First-principles data

Crystal  Space group  Case  Method  Remark  Result  experimental value
RuMgTe  F-43m, no. 216  -  PET-MAD-S 1.6 (machine-learned potential)  -  bulk modulus 95 GPa  -
In2S3  Imm2  +1% uniaxial strain along [100]  DFT-r2SCAN  -  distance from S to its farthest first-shell neighbor 2.521 Å; average transverse strain -0.274 %  -
Ga2AgZr  P4/mmm, no. 123  1.5 GPa  DFT-r2SCAN  -  lowest optical-branch frequency at the BZ center (negative for an imaginary mode) 93.22 cm^-1  -
TaLuO4  Cmcm, no. 63  -  DFT-PBEsol  -  Debye temperature derived from elastic moduli 282.5 K  -
ZrSiC2  P63mc  -1.5% biaxial strain in the (0001) plane  vdW-DF2  -  calculated bandgap energy 0.91 eV  -
ZnCuMn3Hf  R3m, no. 160  -  DFT-r2SCAN  doubtful: a missing or small moment may come from starting with too little spin, or none  heat of formation 0.19 eV per atom  -
Al2GeTe  I-42d, no. 122  [100]–[001] shear strain: +1.5%  DFT-r2SCAN  -  lowest optical-branch frequency at the BZ center (negative for an imaginary mode) 77.80 cm^-1; mean clamped-ion dielectric constant 10.08; long-wavelength index of refraction (isotropic average) 3.175  -
Pb3Sn2S4Se  R3m  +0.8% biaxial strain in the (0001) plane  DFT-HSE06  -  calculated smallest valence-to-conduction band gap at the same k-point 0.379 eV  -
CdSO4  Cmcm  on the lattice of CaSO4  MN15  -  calculated smallest valence-to-conduction band gap at the same k-point 7.470 eV  -
MgTe  R3m, no. 160  -  DFT-r2SCAN  -  volume per atom 33.8 Å³/atom  MgTe (P63mc): volume 32.42 Å³/atom (diffraction)
Ca5Sr3N4Se  Cm, no. 8  -  DFT-r2SCAN  doubtful: the cell and its end members may not have kept one structure  E_mix (ref. Ca8N4Se and Sr8N4Se, both F-43m) -13.88 meV/atom  -
Pb2SiGe2C  P3m1, no. 156  -  DFT (LDA)  -  bulk modulus 69 GPa  -